Computed values

compound, symmetry, case, functional, remark, result, expt.
cubic praseodymium dihydride, -, -, DFT-HSE06, -, enthalpy of formation -0.71 eV atom⁻¹, formation enthalpy -49.8 kcal/mol (from dissociation pressures)
orthorhombic perovskite sodium trifluoromanganate, -, -, DFT-r2SCAN, -, energy required to separate the solid into free neutral atoms 4.32 eV atom⁻¹, -
CrB-type PrNi, -, -, PBE0, -, unit cell dimension a 3.764 angstrom; lattice parameter b 10.790 angstrom; c 4.402 angstrom, "a = 3.831, b = 10.543, c = 4.369 Å (diffraction, on the paper's own axes)"
Na2Zn3(SeO3)4, C2/c, -, AM05, -, theoretical E_g 3.75 eV, -
BaAg2SnS4, I222, -, DFT-HSE06, -, unit cell dimension a 6.851 angstrom; lattice parameter b 7.286 angstrom; c 8.222 angstrom, "a = 6.885, b = 7.122, c = 8.136 Å (single crystal, single-crystal X-ray diffraction, on the paper's own axes)"
Heusler Pd2TiSn, -, -, HSEsol, -, enthalpy of formation -0.77 eV atom⁻¹, -
Cr2(SO4)3, R-3, -, LAK, -, m_spin(Cr) 2.44 μB, -
alpha-thorium dicarbide, -, -, rev-vdW-DF2, -, enthalpy of formation -0.33 eV atom⁻¹, "formation enthalpy -117.2 kJ/mol (monoclinic, 298 K)"
fangite (Tl3AsS4), -, -, PBE0, -, enthalpy of formation -0.36 eV atom⁻¹, -
C15 ZrCo2, Fd-3m, -, rVV10, -, enthalpy of formation -0.34 eV atom⁻¹, "formation enthalpy -107 kJ/mol, or -0.371 eV/atom (298 K, direct synthesis calorimetry)"
PtAs2 (platinum diarsenide), Pa-3, -, DFT-PBEsol, -, enthalpy of formation -0.55 eV atom⁻¹, "formation enthalpy -176 kJ/mol (give or take 0.051, at 298 K, from decomposition pressures by torsion effusion)"
1T-platinum disulphide, P-3m1, -, HSEsol, -, unit cell dimension a 3.511 angstrom; c 5.551 angstrom, a = 3.537 Å (CdI2 type)
Mg2GeSe4, Pnma, -, OFR2, -, enthalpy of formation -0.89 eV atom⁻¹, -
Cr3Si-type Mo3Al, -, -, DFT-HSE06, -, unit cell dimension a 4.910 angstrom, a = 4.95 Å (A15)
L12-ordered Mn3Ir, -, -, DFT (LDA), -, volume per atom 11.3 Å^3/atom, -
CsCl-type caesium bromide, -, -, r2SCANh, -, maximum Gamma-point phonon wavenumber with the LO-TO correction 110 cm⁻¹; Γ-point LO phonon wavenumber 110 cm⁻¹, zone-centre LO phonon 112 cm⁻¹ (infrared reflectivity oscillator fit)
L12 FeNi3, Pm-3m, -, r2SCANh, -, effective isotropic shear modulus μ 103 GPa; polycrystalline elastic modulus E 264 GPa; Poisson coefficient ν in the isotropic approximation 0.276; second-order elastic constant C11 280 GPa; second-order elastic constant C12 154 GPa; second-order elastic constant C13 154 GPa, "C11 246 GPa (298 K), C12 148 GPa (298 K)"
CeRu2Si2, I4/mmm, -, DFT-r2SCAN, -, total magnetic moment per atom 0.19 μB per atom, -
Cu2Sb-type dimanganese antimonide, -, -, PBE+D3, -, m_spin(Mn) 3.15 μB, "ordered moment 3.87 μB (Cu2Sb type, for Mn, Mn II site)"
caesium nitrate-II, -, -, r2SCANh, -, theoretical smallest direct gap 5.12 eV, -
L12 scandium trialuminide, -, -, revPBE+D3, -, unit cell dimension a 4.023 angstrom, a = 4.1 Å (Cu3Au type)
orthorhombic GeS2, Fdd2, -, PBE+D3, -, unit cell dimension a 11.787 angstrom; lattice parameter b 22.532 angstrom; c 6.832 angstrom, "a = 11.66, b = 22.34, c = 6.86 Å (diffraction, on the paper's own axes)"
wurtz-stannite Cu2CdSiS4, -, -, rVV10, -, volume per atom 19.8 Å^3/atom, volume 19.24 Å³/atom (diffraction)
FeSb2O4, P42/mbc, -, HSE06+D3, D3 may have made this false, theoretical E_g 1.78 eV, -
AuGa2, Fm-3m, -, vdW-DF3-opt2, -, volume per atom 19.6 Å^3/atom, volume 18.57 Å³/atom (diffraction)
In4Te3 (tetraindium tritelluride), Pnnm, -, DFT-r2SCAN, -, theoretical E_g 0.35 eV, band gap 0.48 eV
pyrite-type cobalt diselenide, -, -, B3LYP, -, Debye temperature 321 K, "Debye temperature 345 K (calorimetric, low-temperature specific heat)"
Ca3Al2Si3O12 garnet, -, -, DFT-PBE, -, effective isotropic shear modulus μ 96.6 GPa; polycrystalline elastic modulus E 239 GPa; Poisson coefficient ν in the isotropic approximation 0.238; second-order elastic constant C11 287 GPa; second-order elastic constant C12 84.6 GPa; second-order elastic constant C13 84.6 GPa, "shear modulus 108.9 GPa (grossular, garnet, single crystal, 298 K, 99 mol% grossular), Poisson's ratio 0.24 (grossular, isotropic mean value for mineral), C11 318.9 GPa (grossular garnet, single crystal, 300 K), C12 91.2 GPa (grossular, garnet, single crystal, 298 K, 99 mol% grossular)"
Magnéli phase V5O9, P-1, -, r2SCAN+D3, -, unit cell dimension a 5.466 angstrom; lattice parameter b 6.963 angstrom; c 8.342 angstrom; α 69.40 °; crystallographic angle β 74.99 °; interaxial angle gamma 70.63 °, "a = 5.47 Å (four-circle X-ray diffraction, on the paper's own axes)"
CsCl-type TiFe, -, -, RPBE, -, total magnetic moment per atom 0.00 μB per atom, -
NiPS3, C2/m, on the r2SCAN+rVV10 structure, G0W0 from r2SCAN, -, theoretical smallest direct gap 2.37 eV, optical gap 1.6 eV (monoclinic)
In2Te3, Imm2, -, BLYP, -, volume per atom 42.9 Å^3/atom, In2Te3 (F-43m): volume 35.18 Å³/atom (diffraction)